According to r2SCAN+D3(BJ)-ATM+SOC, La3Au3BiSbPH3 in R3 has a cell volume per atom of 20.0 Å3/atom. According to LDA, VRh$_{3}$ in Pm$\bar{3}$m (-2.4% uniaxial strain along [001]) has a lowest optical-branch frequency at the BZ center (negative for an imaginary mode) of 139.5 cm⁻¹. According to PBEsol, MgZn3SeSTe2 in Pm has a lowest optical-branch frequency at the BZ center (negative for an imaginary mode) of 41.55 cm⁻¹. According to PBEsol, Mg2CrSO8 in Amm2 (remark: doubtful) has a m$_{e}$* of 2.65 m_0. At the HSE06 level, magnesium antimonate in C2/m shows an isotropic aggregate V$_{S}$ of 3.026 km s⁻¹ and a Θ$_{D}$ (elastic) of 435.9 K. According to r2SCAN, BaRh$_{6}$Si$_{4}$ in P$\bar{6}$m2 has a cell volume per atom of 15.1 Å3/atom. At the r2SCAN level, chalcopyrite zinc silicon nitride (+2% biaxial strain in the (110) plane) shows a static k value of 9.7. At the BEEF-vdW level, t-hafnium dioxide (-3.6% biaxial strain in the (001) plane) shows an elastic strain energy of 55.37 meV/atom and an average in-plane stress (tensile positive) of -22.28 GPa. According to r2SCAN+SOC, ordered Hf$_{1.5}$Ti$_{0.5}$Rh in P4mm has a ΔE$_{f}$ of -0.64 eV atom⁻¹. According to rVV10, In$_{3}$Ga$_{5}$Se$_{5}$S$_{3}$ in P3m1 has a C$_{13}$ of 13.85 GPa, a C$_{33}$ of 38.34 GPa, a C$_{44}$ of 9.60 GPa and a Poisson's ratio ν$_{H}$ in the Hill approximation of 0.270. According to PET-OMat-S (machine-learned potential), W$_{6}$GeSi$_{2}$ in P$\bar{6}$2m has a lowest optical-branch frequency at the BZ center (negative for an imaginary mode) of 41.26 cm⁻¹. According to mBJ, LiInSnTe$_{3}$Se in P1 has a m$_{e}$* of 0.62 m_0. At the optB88-vdW level, Pt$_{3}$Pd$_{6}$TlCd$_{2}$ in C2/m shows a density of states within about 0.4 eV of the Fermi energy of 0.822 states/eV per atom. At the r2SCAN level, rock-salt boron monophosphide shows a density of 3.442 g/cm^3, a mean nearest-neighbour (NN) spacing of 2.160 Å, an a-axis length of 4.320 Å and a minimum distance from B to any other atom of 2.160 Å. In experiments on BP (sphalerite, F-43m), the density is 2.97 g/cm³ (theoretical (X-ray) density). At the r2SCAN+rVV10 level, Hf$_{2}$InN in R3m shows a density of states within about 0.2 eV of the Fermi energy of 0.351 states/eV per atom and a ⟨v$_{F}$⟩ of 5.110 10⁵ m/s. According to PBEsol, Rb$_{2}$Mg$_{2}$AsBi in P4mm (remark: doubtful) has an isotropically averaged refractive index n(λ → ∞) of 3.089. According to PBEsol, Cu$_{2}$InGaS$_{4}$ in I$\bar{4}$ (remark: without LO-TO splitting) has a highest-frequency Γ mode without LO–TO splitting of 339 cm⁻¹. According to MS0, RbSrMg4 in F-43m (remark: doubtful) has a density of states within about 0.2 eV of the Fermi energy of 0.792 states/eV per atom. At the r2SCAN+D3(BJ) level, Al4GaN5 in R-3m shows a ΔE$_{f}$ of -1.27 eV atom⁻¹. According to vdW-DF-cx, LaRuSi in P4/nmm has a cell volume per atom of 21.0 Å3/atom. When it is measured, the volume is 20.92 Å³/atom (diffraction). According to r2SCAN, Rb$_{2}$HOBr in P2$_{1}$/m (-0.5% uniaxial strain along [001]) has a static k value of 5.8. At the r2SCAN level, CsLi$_{2}$SbBr$_{6}$ in R$\bar{3}$ shows a directional harmonic mean hole mass ⟨1/m$_{h}$*⟩⁻¹ of 3.060 m_0. At the HSE06 level, B20 PtAl in P2$_{1}$3 (+2.25% shear strain between [110] and [001]) shows a lowest optical-branch frequency at the BZ center (negative for an imaginary mode) of 95.75 cm⁻¹. At the PBEsol level, Cd$_{2}$Pb$_{2}$SSe$_{3}$ in P3m1 shows a directional harmonic mean hole mass ⟨1/m$_{h}$*⟩⁻¹ of 0.647 m_0.